an estimate of Ce³⁺'s light (r2SCAN+U ΔSCF and a learned potential's force constants) predicts that monoclinic CaMgW2O8 (P21/c) has a Ce(III) luminescence Stokes shift (est.) of 0.53 eV and a predicted full width at half maximum of each of the two Ce³⁺ emission sub-bands at room temperature of 297 meV.
an estimate of Ce³⁺'s light (r2SCAN+U ΔSCF and a learned potential's force constants) predicts that rhombohedral Ca3SiO5 (R3m) has a Ce(III) luminescence Stokes shift (est.) of 0.50 eV and a predicted full width at half maximum of each of the two Ce³⁺ emission sub-bands at room temperature of 284 meV.
an estimate of Ce³⁺'s light (PBEsol ΔSCF and a learned potential's force constants) gives orthorhombic KGdF4 (Pnma) a Ce(III) luminescence Stokes shift (est.) of 0.90 eV and a predicted full width at half maximum of each of the two Ce³⁺ emission sub-bands at room temperature of 376 meV.
an estimate of Ce³⁺'s light (r2SCAN+U ΔSCF and a learned potential's force constants) gives orthorhombic CaAlO(BO3) (Ccc2) a Ce(III) luminescence Stokes shift (est.) of 0.23 eV and a predicted full width at half maximum of each of the two Ce³⁺ emission sub-bands at room temperature of 196 meV.